Crystal & Symmetry & Case & experiment & Functional & Remark & Result \\
\hline
trigonal Y2ZrN3 & P-3m1 & - & - & DFT-PBEsol & - & V/N 13 Å³/atom \\
GdZnAsO & P4/nmm & - & - & DFT-r2SCAN & - & V/N 18 Å³/atom \\
monoclinic In6S7 & P2_1/m & +1.5% (001) biaxial strain, out-of-plane dimension fixed & - & DFT-r2SCAN & - & mean nearest-neighbour distance 2.612 angstrom; shortest In–X distance (X in the first shell) 2.527 angstrom; distance from In to its farthest first-shell neighbor 3.146 angstrom \\
LaZrPd6 & P4/mmm & - & - & r2SCAN-L & - & formation enthalpy -0.8 eV per atom \\
alpha-MnSO4 & - & -3.6% (001) biaxial strain, out-of-plane dimension fixed & unstrained MnSO4 (Cmcm): ordered moment 4.8 μB (for Mn, 4.2 K, neutron powder diffraction) & PBEsol+U & - & largest on-site spin moment 4.676 Bohr magnetons \\
Ga4TeSeS2 & - & sheet, -0.75% uniaxial strain along a shortest lattice vector & - & HSE06+D3(BJ) & - & computed bandgap energy 2.4 eV \\
hexagonal InSeBr & P6_3mc & - & - & r2SCAN+D3(BJ) & - & formation enthalpy -0.9 eV per atom \\
tetragonal Pt4Au3Sn & I4/mmm & in the Pt4Cu3Sn lattice & - & DFT-PBEsol & - & electronic DOS in a window of about ±0.2 eV centered on the Fermi energy 0.321 states/eV per atom \\
CsCrTe2 & R3m & - & - & DFT-PBEsol & - & computed bandgap energy 0.6 eV \\
rhombohedral In3Al4As4P3 & R3m & - & - & DFT-PBEsol & - & me* 0.08 m_e \\
ilmenite-type NiTiO3 & - & - & ordered moment 2.3 μB (for Ni, neutron diffraction) & DFT-PBEsol & - & largest on-site spin moment 1.450 Bohr magnetons \\
tetragonal CsPdC2N2Br & I4/mmm & under an applied pressure of 8 GPa & - & DFT-HSE06 & - & computed Eg^dir 1.970 eV \\
cubic ordered Sn0.5Ge2.5N4 & F-43m & in the SnSi5N8 lattice & - & DFT-PBEsol & - & bulk modulus K 411 GPa \\
monoclinic TaNb4TiC3 & Cm & - & - & mBEEF & doubtful: it includes the strain energy of another functional's geometry & formation enthalpy -0.6 eV per atom \\
HT-TiPtGe & Pnma & - & - & DFT (LDA) & doubtful: the average over energy may be far from the value at the Fermi level itself, and can even change the other way & electronic DOS in a window of about ±0.4 eV centered on the Fermi energy 0.483 states/eV per atom \\
stannite Cu2ZnSiTe4 & I-42m & +3% biaxial strain in the (110) plane, other dimensions held & unstrained Cu2ZnSiTe4 (stannite, I-42m): band gap 1.47 eV (300 K, direct) & DFT-HSE06 & - & computed Eg^dir 0.908 eV \\